Simulation summary

At the PBEsol level, monoclinic Ru₅Rh in No. 12 shows a volume of 13.3 Å³ per atom.
According to PBEsol, tetragonal La₅PSe₄ in No. 139 has a volume of 27.1 Å³ per atom.
According to PBEsol, tetragonal Y₃Te₂Se in No. 139 has a volume of 26.5 Å³ per atom.
According to HSE06, monoclinic LuScH₂O₂Se₂ in No. 6 has a volume of 15.2 Å³ per atom.
At the r²SCAN level, hexagonal ScZrSnC in No. 186 shows a volume of 18.1 Å³ per atom.
At the SevenNet-0+D3(BJ) (machine-learned potential) level, monoclinic BaSr₃N₂FBr in No. 10 shows a volume of 22.7 Å³ per atom.
According to MS1, monoclinic La₄PdPS₂ in No. 10 has a volume of 26.8 Å³ per atom.
At the r²SCAN level, Cd2As2O7 in P-1 shows a volume of 13.9 Å³ per atom. Experimentally, Cd2As2O7 (C2/m) has a volume of 13.55 Å³/atom (293 K, diffraction).
According to HSE06, monoclinic Cu₄Mg₂SiGeSe₃S₅ in No. 8 has a volume of 20.3 Å³ per atom.
At the r2SCAN+rVV10 level, YGaI4 in C2/m shows a volume of 39.9 Å³ per atom.
According to PET-OMAD-S (machine-learned potential), orthorhombic Ta₃W₂C₅ in No. 71 has a volume of 10.7 Å³ per atom.
According to MACE-MPA-0 (machine-learned potential), monoclinic HfZr₅C₄ in No. 12 has a volume of 15.5 Å³ per atom.
At the r²SCAN level, Pd8AgZn2 in C2/m shows a volume of 14.8 Å³ per atom.
At the r²SCAN level, Ta3WC4 in C2/m shows a volume of 10.9 Å³ per atom.
At the GFN1-xTB (tight binding) level, orthorhombic Ge₃C in No. 44 shows a volume of 18.2 Å³ per atom.
According to r²SCAN, tetragonal TiRh₅Zn₂ in No. 139 has a volume of 13.7 Å³ per atom.